Crystal & Symmetry & Case & expt. & Theory & Remark & Result \\
\hline
trigonal Mo3 Re1 S6 Se2 & P3m1, trigonal & - & - & PBE+D3(BJ) & - & cell volume per atom 17.6 Å³ per atom \\
Ni3AgCuIn & P-6m2 & at 10 GPa & - & PBE & - & DOS within ~0.2 eV of E$_F$ 0.599 states/eV per atom \\
molybdenum diselenide & - & two-dimensional (2D) nanosheet & - & r2SCAN & - & workfunction 5.37 eV \\
perovskite-type Mn$_4$C & - & (111) in-plane biaxial strain of -3% & - & SevenNet-l3i5 (machine-learned potential) & - & strain energy per atom 9.644 meV/atom; mean in-plane normal stress in the tension-positive convention -5.463 GPa \\
BaAl2TiO6 & R32 & - & - & PBEsol & - & calculated min. direct gap 1.698 eV \\
4H-SiC & P63mc & started as P63mc & - & rSCAN & doubtful: it includes the strain energy of another functional's geometry & structural energy difference relative to the C2 form -818.8 meV/atom \\
cubic tin(IV) nitride & I-43d, cubic & - & - & r2SCAN & - & cell volume per atom 14.9 Å³ per atom \\
orthorhombic O4 Sn1 Ta1 & Cmmm, orthorhombic & 3 GPa & - & PBEsol & - & cell volume per atom 12.0 Å³ per atom \\
Hf3SSe5 & R3 & -0.5% biaxial strain in the (0001) plane & - & LDA & - & reciprocal of the direction-averaged inverse hole effective mass 0.245 m0 \\
β-Fe2PO5 & I41/amd & +0.5% uniaxial strain along [110] & unstrained Fe2PO5 (I41/amd): volume 11.13 Å³/atom (17 K, diffraction) & PET-OMat-S (machine-learned potential) & - & cell volume per atom 11.5 Å³ per atom \\
zinc-blende CdTe & F-43m & +1% uniaxial strain along [111] & CdTe (F-43m): band gap 1.4 eV (p-type electrode) & HSE06 & - & calculated bandgap energy 1.37 eV \\
monoclinic Al1 Ga1 In1 N3 & Cm, monoclinic & (001) in-plane biaxial strain of -0.5% & - & PBE0@PBE & - & calculated bandgap energy 3.13 eV \\
trigonal ordered Cd$_{0.5}$Hg$_{0.5}$Te & P3m1, trigonal & 4 GPa & - & Stillinger-Weber (force field) & - & minimum optical phonon frequency ω$_{min}$ at the Γ point (imaginary modes negative) 45.43 cm⁻¹ \\
Ga4Te2SeS & P3m1 & - & - & PET-OMat-S+D3(BJ) (machine-learned potential) & - & incompressibility 28 GPa \\
tetragonal Co1 O6 Sr2 Ti1 & P4/mmm, tetragonal & +4.5% axial strain along [001] at fixed cross-section & - & PBEsol & doubtful: the k-mesh, or the interpolation on it, may be too coarse & magnetization M 0.17 μB/atom \\
In2TeSe & - & sheet, +1.5% biaxial strain in its plane & - & r2SCAN & - & minimum optical phonon frequency ω$_{min}$ at the Γ point (imaginary modes negative) 35.33 cm⁻¹ \\
Ti3Ni3Al2 & Pm & +1% uniaxial strain along [001] & - & PET-OMat-S (machine-learned potential) & - & cell volume per atom 13.8 Å³ per atom \\
rhombohedral Co3 Pt1 S2 Si1 & R-3m, rhombohedral & 10 GPa & - & PBEsol & - & DOS within ~0.2 eV of E$_F$ 0.890 states/eV per atom; spin polarization near E$_F$ 9.34 %; maximum atom-resolved spin moment 0.520 μB \\
monoclinic In1 N3 Sc1 Y1 & C2/m, monoclinic & - & - & PET-OMat-S (machine-learned potential) & - & ΔH$_f$ -1.13 eV atom⁻¹ \\
tetragonal Hf1 Te8 W1 & P422, tetragonal & - & - & PBE & doubtful: it includes the strain energy of another functional's geometry & ΔH$_f$ -0.23 eV atom⁻¹ \\
orthorhombic Ga3 N1 P2 & Cmc2$_1$, orthorhombic & +2.4% uniaxial deformation along [001] & - & GLLB-SC & - & reciprocal of the direction-averaged inverse hole effective mass 0.370 m0 \\
rhombohedral Bi1 K1 O2 & R-3m, rhombohedral & - & - & SevenNet-l3i5 (machine-learned potential) & - & ΔH$_f$ -1.31 eV atom⁻¹ \\
cubic PbHfO3 & Pm-3m & started as Pm-3m & PbHfO3 (perovskite, Pbam): band gap 3.4 eV (optical measurement) & HSE06 & - & calculated min. direct gap 3.500 eV \\
orthorhombic Hf1 O4 Sn1 & Cmmm, orthorhombic & (001) in-plane biaxial strain of +1% & - & PET-OMat-S (machine-learned potential) & - & strain energy per atom 2.398 meV/atom; mean in-plane normal stress in the tension-positive convention 2.989 GPa \\